First-principles data

At the MACE-MPA-0 (machine-learned potential) level, YCrO<sub>3</sub> (space group Pnma, no. 62) ((001) plane strained biaxially by -1.5%) (remark: not the ground state) shows a volume of 11 Å³ per atom.
According to DFT (PBEsol), YZn (space group R-3m) has a volume of 24 Å³ per atom. When YZn (Pm-3m) is measured, the volume is 22.56 Å³/atom (diffraction).
At the r2SCAN meta-GGA level, ordered In<sub>0.25</sub>Ga<sub>0.75</sub>Sb (space group P3m1, no. 156) ((0001) plane strained biaxially by +3%) shows a volume of 32 Å³ per atom.
At the PBE+U level, Pb3Mn2O6 (space group R-3c) shows a volume of 14 Å³ per atom.